DFT results

1. Ti2Na2Sb2O [I4/mmm, tetragonal]: r2SCAN0 Debye temperature 346 K; vs experiment: Debye temperature 209 K (calorimetric, low-temperature heat capacity fit)
2. rubidium-intercalated graphite (RbC8): r2SCANh Debye temperature 768 K; vs experiment: Debye temperature 361.9 K (calorimetric, low-temperature calorimetry)
3. chalcopyrite CdGeAs2: HSE06+D3 Debye temperature 276 K; vs experiment: Debye temperature 240.9 K (chalcopyrite, calorimetric, extrapolated to 0 K)
4. InP: r2SCANh Debye temperature 310 K; vs experiment: Debye temperature 321 K (zincblende, 300 K)
5. Sn5Ba [P6/mmm, hexagonal]: HSEsol Debye temperature 185 K; vs experiment: Debye temperature 182.5 K (hexagonal, AlB2-derived variant, single crystal, calorimetric, relaxation heat capacity)
6. YNi2B2C [I4/mmm]: HSE06 Debye temperature 528 K; vs experiment: Debye temperature 501 K (single crystal, 77 K, from elastic constants, from ultrasonic single-crystal elastic constants)
7. Ba6Ge25 [P4_132, cubic]: HSE06+D3 (remark: perhaps far from converged in the k-mesh) Debye temperature 274 K; vs experiment: Debye temperature 255 K (clathrate type-IX)
8. Pb2Pd [I4/mcm, tetragonal]: HSE06+D3 Debye temperature 175 K; vs experiment: Debye temperature 152 K (calorimetric, low-temperature specific heat)